DFT results

- CoFeReGe (F-43m): HISS cell volume per atom 12.3 Å3/atom
- Sn4S6TeSe (Pm): r²SCAN+D3(BJ) cell volume per atom 25.7 Å3/atom
- hexagonal Laves phase Mn2Co3Ge (P63/mmc): PET-OMat-S (machine-learned potential) cell volume per atom 12.5 Å3/atom
- chalcopyrite magnesium silicon phosphide: DFT (PBEsol) cell volume per atom 20.7 Å3/atom; vs experiment: volume 20.65 Å³/atom (diffraction)
- CuAuK2Te2 (C2/m): hybrid DFT (HSE06) cell volume per atom 37.1 Å3/atom
- TaWSi2C4 (P3m1): r²SCAN-L cell volume per atom 11.9 Å3/atom
- SrGeN2O8 (C2/m): DFT (PBEsol) cell volume per atom 10.8 Å3/atom
- BiAu2AgBa4 (R3m), ordered, space group R3m, 75% unlike pairs: PET-OMat-S (machine-learned potential) cell volume per atom 35.8 Å3/atom
- HfZr2TiTe8 (P2/m): HSE06+D3(BJ) cell volume per atom 27.0 Å3/atom
- AlMn3 (P63/mmc): DFT (LDA) (remark: not the ground state; doubtful) cell volume per atom 10.8 Å3/atom
- Lu2ZnSi2 (Immm): HSE12s+SOC cell volume per atom 19.3 Å3/atom
- Hf3Se4Te2 (C2/m): rev-vdW-DF2 cell volume per atom 26.8 Å3/atom
- La3YBiSb3 (Amm2): DFT (r2SCAN) cell volume per atom 34.3 Å3/atom
- C14H9I (Pnma): PET-OMAD-S+D3(BJ) (machine-learned potential) cell volume per atom 10.4 Å3/atom; vs experiment: volume 11.48 Å³/atom (293 K, diffraction)
- cubic lead scandium tantalate: SevenNet-0 (machine-learned potential) cell volume per atom 13.8 Å3/atom
- Ge6Se5Te (C2/m), -0.5% uniaxial strain along [010]: DFT (PBEsol) cell volume per atom 22.1 Å3/atom
- Zn2Au2LaCd (P-3m1), +2.25% axial strain in the [11-20] direction: SevenNet-0 (machine-learned potential) cell volume per atom 21.2 Å3/atom
- C7H9N (C2/c), at p = 3 GPa: HSE06+D3 cell volume per atom 7.5 Å3/atom; vs experiment: C7H9N (C2/c) at ambient pressure: volume 9.41 Å³/atom (150 K, diffraction)
- Sr2CoReO6 (I4/m): DFT (r2SCAN) (remark: doubtful) cell volume per atom 12.2 Å3/atom; vs experiment: volume 12.30 Å³/atom (diffraction)
- Sn3MoS6Se2 (C2/m), at p = 2 GPa: MACE-MPA-0 (machine-learned potential) cell volume per atom 23.0 Å3/atom
- W6Mo2Nb2Ta (Cm): DFT (PBEsol) cell volume per atom 16.0 Å3/atom
- copper indium telluride (Pmn21), biaxial ε∥ = -3%, (001) plane: DFT (PBEsol) cell volume per atom 29.0 Å3/atom; vs experiment: unstrained CuInTe2 (I-42d): volume 29.33 Å³/atom (diffraction)
- Al6In2AsPSb6 (Cm), biaxial ε∥ = -3%, (001) plane: DFT (PBEsol) cell volume per atom 27.3 Å3/atom
- AgSr2LiP2 (P-6m2): DFT (PBEsol) cell volume per atom 22.1 Å3/atom
- AgCo4Ir (P3m1): MACE-MPA-0 (machine-learned potential) cell volume per atom 12.9 Å3/atom
- PbSn4Se5 (C2/m), +1.2% biaxial strain in the (001) plane: DFT (PBEsol) cell volume per atom 27.1 Å3/atom
- Ti2MoC (Cmcm): SG4 cell volume per atom 12.8 Å3/atom
- PtPdB (Fdd2): DFT (r2SCAN) cell volume per atom 12.9 Å3/atom
- K2AlF6 (P-3m1), at 15 GPa: DFT (PBEsol) cell volume per atom 10.9 Å3/atom
- Mo3Nb5 (P4/mmm), -2.4% axial strain in the [001] direction: DFT (PBEsol) cell volume per atom 16.4 Å3/atom
- ScKSiSe2S2 (P21): DFT (r2SCAN) cell volume per atom 25.0 Å3/atom
- TlAg2 (Cmcm): r²SCAN+SOC cell volume per atom 20.3 Å3/atom